First-principles data

α-NiMoO4 (C2/m) by HSE06 -> lattice constant a 9.600 Å, lattice constant b 8.785 Å, lattice constant c 7.629 Å, density 4.941 g/cm³, mean distance to the nearest neighbour 1.818 Å, β of the conventional cell 114.0 ° [measured: a = 9.592, b = 8.755, c = 7.655 Å (powder, X-ray diffraction, on the paper's own axes)]
La2W2C3 (C2/m) by PBEsol -> density of states within about 0.2 eV of the Fermi level 0.378 states/eV per atom
MnSe₂ (#164), 120° spiral magnetic order by rev-vdW-DF2 -> largest spin moment on one atom 2.717 μB, density of states within about 0.4 eV of the Fermi level 0.643 states/eV per atom [measured: MnSe2 (cubic, Pa-3): ordered moment 5 μB (for Mn, 4.2 K)]
Ti₇Te (#225), at 9 gigapascals by BEEF-vdW -> volume 16.3 Å³ per atom
Sc₄FePd₂Zn (#166) by PBEsol -> bulk modulus 113 GPa
BeCuGaSe₃ (#9), (001)-plane biaxial strain: -1% by HSE06 -> calculated band gap 2.26 eV
PbSb2O6-type NiSb₂O₆, at 6 gigapascals by revTPSS -> calculated band gap 1.33 eV [measured: NiSb2O6 (tetragonal trirutile, P42/mnm): band gap 3.2 eV (powder, nanostructure, UV-vis absorption)]
LaTlS2 (R-3m) by MACE-MPA-0 (machine-learned potential) -> energy of formation -1.54 eV per atom